Simulation summary

Mg2BaSi2 (I4/mmm) by DFT-LDA → density of electronic states g(E) within roughly 0.2 eV on either side of the Fermi level 0.309 states/eV per atom
fcc Ir (Fm-3m), +1.8% shear strain between [001] and [110] by DFT (PBEsol) → density of electronic states g(E) within roughly 0.2 eV on either side of the Fermi level 0.895 states/eV per atom, average band velocity magnitude at EF 7.983 10⁵ m/s, intraband plasma frequency ωp (isotropic average) 10.78 eV, direction-averaged resistivity scaling figure of merit (ρ0λ) 3.655 10⁻¹⁶ Ω m², total energy per atom referenced to zero strain 4.149 meV atom⁻¹, shear stress component 5.277 GPa [measured: Ir (Fm-3m): product of resistivity and mean free path = 3.8 10⁻¹⁶ Ω m² (film, 295 K, by Fuchs' model, Fuchs-Sondheimer fit of resistivity against thickness)]
fcc Pt, +3.6% shear strain between [110] and [001] by DFT (r2SCAN) → density of electronic states g(E) within roughly 0.2 eV on either side of the Fermi level 1.683 states/eV per atom, average band velocity magnitude at EF 4.366 10⁵ m/s, intraband plasma frequency ωp (isotropic average) 8.858 eV, direction-averaged resistivity scaling figure of merit (ρ0λ) 3.766 10⁻¹⁶ Ω m², total energy per atom referenced to zero strain 3.572 meV atom⁻¹, shear stress component 2.393 GPa [measured: unstrained Pt (Fm-3m): plasma energy = 5.15 eV (Drude fit by eye to infrared optical constants)]
TaW3 (Pm-3m), on the lattice of TaCo3 by DFT (PBEsol) → density of electronic states g(E) within roughly 0.2 eV on either side of the Fermi level 0.853 states/eV per atom, average band velocity magnitude at EF 5.418 10⁵ m/s, intraband plasma frequency ωp (isotropic average) 11.63 eV, direction-averaged resistivity scaling figure of merit (ρ0λ) 3.441 10⁻¹⁶ Ω m²